Calculated properties

| formula | symmetry | case | method | result | expt. |
|---|---|---|---|---|---|
| AgMnF3 | Pm-3m | start: HSE06 | DFT (HSE06) | HSE06 starting-point band gap for G0W0 1.38 eV | - |
| Li2BeO2 | I-42d | - | r2SCANh | net magnetic moment μ 0.00 μB/atom | - |
| rhombohedral radium thorium fluoride RaThF6 | R-3c, no. 167 | - | r2SCAN+rVV10 | density 7.34 g/cc; E_hull (compound itself excluded from the hull) 35 meV atom⁻¹; cohesive energy Ec 5.95 eV atom⁻¹ | - |
| Ba3P2Se8 | P-3m1 | - | r2SCAN+rVV10 | net magnetic moment μ 0.00 μB/atom | - |
| Hg4Se3S | Pm | - | optB86b-vdW | net magnetic moment μ 0.00 μB/atom | - |
| tetragonal Ti-Nb-Ru compound TiNbRu2 | P4/mmm, no. 123 | - | PBE | density 9.28 g/cc; cohesive energy Ec 6.91 eV atom⁻¹; density of states at the Fermi level 1.00 per eV per atom | - |
| monoclinic SbAsO3 | P2_1/c, no. 14 | - | r2SCAN+D3 | volume 17.1 Å³ per atom | volume = 16.33 Å³/atom (diffraction) |
| orthorhombic cesium palladium fluoride CsPd2F5 | Imma, no. 74 | - | r²SCAN | theoretical minimum direct band gap 0.99 eV | - |